{"compound": "SnPb2IF5", "space_group": "#8", "method": "hybrid DFT (HSE06)", "calculated band-gap energy [eV]": 3.46}
{"compound": "MoNbLiO6", "space_group": "#113", "method": "r²SCAN with independent particles and HSE06's gap, at 589 nm", "birefringence Δn at 589 nm for a photon energy below the direct gap": 0.105, "index of refraction at λ = 589 nm (if hν is below the direct bandgap)": 2.42}
{"compound": "BeGeN2", "space_group": "Pna21", "method": "hybrid DFT (HSE06)", "calculated Eg (direct) [eV]": 5.06, "expt.": "BeGeN2 (Pmc21): band gap = 4.9 eV (powder, diffuse reflectance)"}
{"compound": "BeLiBr3", "space_group": "#15", "method": "r²SCAN+rVV10", "volume per atom [A^3/atom]": 22.6}
{"compound": "BiTl3Te3", "space_group": "#161", "method": "r²SCAN+rVV10", "magnetization M [μB/atom]": 0.00}
{"compound": "MgLi4SeS2", "space_group": "#166", "system": "temperature: 300, bands: hse06, carriers: holes, doping: 19", "method": "AMSET (r²SCAN's bands fitted to HSE06's, with spin-orbit coupling)", "relative contribution of polar optical phonons to hole scattering in the pure crystal at 300 K [%]": 83, "1/τ_POP (holes, pure crystal, 300 K) [per ps]": 83.5, "p-type Seebeck coefficient S (10¹⁹ cm⁻³, 300 K, AMSET) [μV/K]": 288}
{"compound": "RhCaBN", "space_group": "#129", "method": "linear response in PBEsol", "total EPC strength": 0.46}
{"compound": "Ba2AgS2I2", "space_group": "I4/mmm", "method": "r²SCAN+rVV10", "magnetization M [μB/atom]": 0.00}
{"compound": "alpha-CrO2H", "space_group": "#160", "method": "r²SCAN+rVV10", "volume per atom [A^3/atom]": 8.6, "expt.": "volume = 8.67 Å³/atom (diffraction)"}
{"compound": "Ga4AuPt", "space_group": "#123", "method": "DFT (r2SCAN)", "crystal density [g/cm³]": 10.27, "formation energy ΔEcp relative to the most competing phases [meV atom⁻¹]": -8, "atomization energy per atom [eV atom⁻¹]": 3.85, "D(EF) [per eV per atom]": 0.35}
{"compound": "GaScSeS2", "space_group": "#31", "system": "temperature: 300", "method": "Boltzmann equation in PBEsol", "mean κL at 300 K (BTE, PBEsol) [W/(m·K)]": 5.64}
{"compound": "GaZn2CuS4", "space_group": "#82", "method": "DFT (r2SCAN)", "crystal density [g/cm³]": 4.27, "atomization energy per atom [eV atom⁻¹]": 3.53}